At the AM05 level, MgSn2S3 in Immm (on the lattice of MgPb2S3) shows a calculated band gap of 0.26 eV. At the HSE06 level, HfSe$_{4}$Sr$_{2}$ in I4/mmm, tetragonal shows a calculated band gap of 0.88 eV. At the HSE06 level, MgScRh4 in F-43m (on the lattice of MgLaRh4) shows a calculated band gap of 0.00 eV. According to r2SCAN, KNa$_{3}$Se$_{2}$ in P-4m2, tetragonal has a calculated band gap of 2.58 eV. At the HSE06 level, C$_{2}$N$_{2}$Ti$_{3}$V in P4mm, tetragonal shows a calculated band gap of 0.00 eV. At the RS-DDH level, Ca3PCl3 in Pm (on the lattice of Cd3PCl3) shows a calculated band gap of 3.59 eV. At the TM level, Pt2CuLi in Pmmm (on the lattice of Pt2CuZn) shows a calculated band gap of 0.00 eV. At the r2SCAN+D3(BJ) level, BaBi$_{2}$Ca$_{4}$O$_{2}$ in Pmm2, orthorhombic shows a calculated band gap of 0.65 eV. At the r2SCAN+SOC level, Cd3HgZn2Te6 in Cm (+3% biaxial strain in the (100) plane, other dimensions held) shows a calculated band gap of 0.47 eV. According to HSE06, GaRu$_{2}$Ti$_{3}$ in P4/mmm, tetragonal (lattice parameters set to Ti$_{3}$Fe$_{2}$Ga values) has a calculated band gap of 0.00 eV. According to HISS, AtBa$_{2}$CsO$_{6}$ in R-3, rhombohedral (lattice parameters set to RbBa$_{2}$O$_{6}$At values) has a calculated band gap of 4.31 eV. At the r2SCAN level, MgVGe in P4/nmm shows a calculated band gap of 0.00 eV. According to r2SCAN+SOC, CaLa2InN in P4/mmm has a calculated band gap of 0.00 eV. At the HISS level, K$_{4}$NbO$_{12}$Ta$_{3}$ in Im-3m, cubic shows a calculated band gap of 4.06 eV. At the WC level, CoAlSi in P21/m shows a calculated band gap of 0.00 eV. According to PBE0+SOC, Cu2MgSiTe4 in I-4, No. 82 has a calculated band gap of 1.89 eV. At the LC-ωPBE level, β-Be$_{3}$N$_{2}$ shows a calculated band gap of 9.84 eV. As measured, Be3N2 (Ia-3) has a band gap of 3.8 eV (film, ellipsometry). At the HSE06 level, Ca3GeO in Imma shows a calculated band gap of 0.62 eV. Measurements on it find an optical gap of 0.8 eV (from a Tauc plot for a direct gap, at room temperature, by diffuse reflectance, on a pressed powder). According to HSE06, Al$_{6}$MnReRh$_{4}$ in I4/mmm, tetragonal has a calculated band gap of 0.00 eV. According to HSE06, AgAuO$_{4}$Sr$_{2}$ in C2/m, monoclinic (biaxial ε$_{∥}$ = +0.5%, (100) plane) has a calculated band gap of 1.92 eV. According to r2SCAN-L, Ag$_{2}$LiSi in Fm-3m, cubic (lattice parameters set to LiCu$_{2}$Si values) has a calculated band gap of 0.00 eV. According to HSE06, Ga2SbS4 in I4/m (remark: doubtful: a missing or small moment may come from starting with too little spin, or none) has a calculated band gap of 0.00 eV. According to PBEsol+D3, AuIn$_{4}$Sb$_{5}$ in Imm2, orthorhombic has a calculated band gap of 0.00 eV. According to HSE06, CaI$_{4}$Tl$_{2}$ in C2/m, monoclinic has a calculated band gap of 3.15 eV.